Relaxed structures from a DFT study of Ni on Be's site in BeO (P63mc)

They can include metastable forms and reference structures, such as a clean host or a free molecule. Learned potentials proposed many of the starting structures, and made any amorphous part.

A periodic cell (Be51NiO52, charge -2), relaxed in DD-RSH-CAM with forces of up to 0.16 eV/Å left:
104
Lattice="6.7271 6.991 0 -2.6908 9.3213 0 4.0363 2.3303 8.741" pbc="T T T"
Be 1.322 3.846 -0.001
Be -1.375 8.602 0.001
Be -0.071 10.861 0.005
Be 2.701 10.862 0.004
Ni 0.3 1.376 0.201
O 1.347 3.882 1.68
O 4.038 3.882 1.655
O 0.011 6.189 1.66
O 2.692 6.209 1.658
O 5.369 6.21 1.674
O -1.318 8.464 1.7
O 1.344 8.53 1.661
O 4.006 8.537 1.659
O 0.08 10.881 1.701
O 2.713 10.869 1.661
O 5.375 10.896 1.659
O 4.027 13.203 1.654
O 6.598 8.613 2.021
Be -1.398 10.122 2.007
Be 2.693 3.089 2.192
Be 1.351 5.423 2.187
Be 4.039 5.431 2.185
Be 0.003 7.746 2.196
Be 2.682 7.765 2.183
Be 1.358 10.087 2.191
Be 4.053 10.088 2.179
Be 2.689 12.422 2.179
Be 5.38 12.429 2.178
Be 4.041 14.766 2.185
Be 5.338 7.77 2.252
Be 6.703 10.125 2.255
O 2.685 3.104 3.847
O 1.347 5.441 3.842
O 4.027 5.423 3.841
O 2.683 7.763 3.844
O 1.353 10.074 3.833
O 4.05 10.084 3.834
O 2.69 12.418 3.828
O 5.383 12.433 3.828
O 4.029 14.763 3.831
O 5.329 7.736 3.91
O 0.007 7.753 3.853
O 8.086 7.753 3.883
O 6.721 10.153 3.913
Be 6.732 8.538 4.336
Be 2.691 10.843 4.345
Be 4.048 13.219 4.344
Be 1.343 3.892 4.394
Be 4.023 3.874 4.378
Be 2.686 6.211 4.372
Be 5.373 6.203 4.39
Be 1.341 8.534 4.377
Be 4.027 8.532 4.401
Be -0.014 10.854 4.364
Be 5.376 10.885 4.398
Be 6.727 13.202 4.379
Be 5.382 15.55 4.365
O 2.685 10.82 5.947
O 4.074 13.226 5.946
O 4.036 3.879 6.008
O 2.676 6.221 6.002
O 5.393 6.206 6.015
O 1.339 8.53 6.022
O 4.027 8.534 6.042
O 6.724 8.547 6.031
O 9.42 8.528 6.008
O 5.359 10.88 6.04
O 8.06 10.891 6.019
O 6.729 13.2 6.026
O 5.388 15.528 6.027
Be 2.736 12.395 6.441
Be 1.341 10.095 6.543
Be 4.039 14.75 6.547
Be 2.673 3.093 6.576
Be 4.036 5.449 6.579
Be 2.684 7.762 6.574
Be 5.388 7.757 6.571
Be 8.072 7.765 6.559
Be 4.019 10.092 6.584
Be 6.719 10.097 6.565
Be 5.372 12.432 6.58
Be 8.077 12.426 6.567
Be 6.723 14.753 6.561
O 2.996 12.246 7.916
O 4.019 5.644 8.129
O 9.225 10.001 8.128
O 6.738 5.431 8.188
O 8.059 7.733 8.211
O 2.664 7.796 8.215
O 5.403 7.775 8.218
O 4.048 10.048 8.221
O 6.689 10.095 8.211
O 5.434 12.426 8.22
O 8.08 12.43 8.209
O 6.727 14.752 8.211
O 8.059 17.077 8.186
Be 4.044 8.535 8.74
Be 6.728 8.539 8.733
Be 9.421 8.576 8.737
Be 5.365 10.869 8.736
Be 8.066 10.85 8.725
Be 9.434 13.213 8.73
Be 5.369 15.523 8.735
Be 8.066 15.551 8.737
